Simulation summary

When β-As2Te3 (R-3m) (+1.6% biaxial strain in the (0001) plane) is calculated with PET-OMAD-S+D3(BJ) (machine-learned potential), the cell volume per atom is 25.7 Å^3/atom. Experimentally, unstrained As2Te3 (C2/m) has a volume of 28.47 Å³/atom (diffraction). We ran r²SCAN on monoclinic Na2SrBr4 (C2/m) and found that its enthalpy of formation is -2.13 eV per atom. When Zn2Y6Ga3Si (I4mm) is calculated with SevenNet-l3i5 (machine-learned potential), the softest optical mode frequency at q = 0 (negative if unstable) is 66.77 1/cm. We ran r2SCAN+rVV10 on tetragonal TaNi (P4/mmm) (on the lattice of TaPt) and found that its mean density of states in a window of roughly ±0.2 eV centred on EF is 0.865 states/eV per atom, its Fermi-surface average of vF is 4.377 10⁵ m/s, its DOS spin polarization near EF is -1.07 % and its maximum local spin moment is 0.309 μB.